Simulation summary

Dion–Jacobson Ca2CsNb3O10 in P4/mmm, #123 by PBE → electron effective mass 0.46 m₀
S2Ti in I-42d, #122, under 1.5 GPa by GFN1-xTB (tight binding) (remark: doubtful: it relaxed to a cell whose proportions differ from the given one's by over 8%) → electron effective mass 2.50 m₀ [experiment: S2Ti (C6, P-3m1): electron mass 1.5 m_e (single crystal, 9e+20 carriers per cm³, 298 K, n-type, Ti-rich)]
La2TaSbO8 in Cm, +2% biaxial strain in the (010) plane by PBEsol → electron effective mass 1.41 m₀
CdMnS2 in Cm, #8 by PBEsol → electron effective mass 0.07 m₀
RbScO2 in P63/mmc by PBE → electron effective mass 0.70 m₀
GeMg4O8Si in F-43m, #216 by PBEsol → electron effective mass 0.36 m₀
B6As in R-3m by PBE → electron effective mass 0.25 m₀
PbSSeSn in Amm2, #38, ε_[100] = -0.8%, uniaxial by vdW-DF-C09 (remark: doubtful) → electron effective mass 0.12 m₀
Rh2O3(III)-type In2O3, biaxially strained by +3% in the (001) plane by PBE → electron effective mass 0.12 m₀ [experiment: unstrained In2O3 (cubic, Ia-3): electron mass 0.3 m_e]
CCaFKO3 in P-6m2, #187 by r2SCAN → electron effective mass 0.61 m₀
Ca2O6SnZr in Pmm2, #25 by WC → electron effective mass 0.40 m₀
Y2InN3 in Immm by PBE → electron effective mass 0.37 m₀
zinc-blende InP in F-43m, +2.4% biaxial strain in the (001) plane, other dimensions held by r2SCAN → electron effective mass 0.06 m₀ [experiment: unstrained InP (F-43m): electron mass 0.079 m_e]
CoIr3Sb4Zr4 in P-43m, #215 by PBEsol → electron effective mass 2.02 m₀
BiSbO4 in Cmmm by LDA → electron effective mass 0.37 m₀
SnSi4C5 in Imm2 by LDA → electron effective mass 0.30 m₀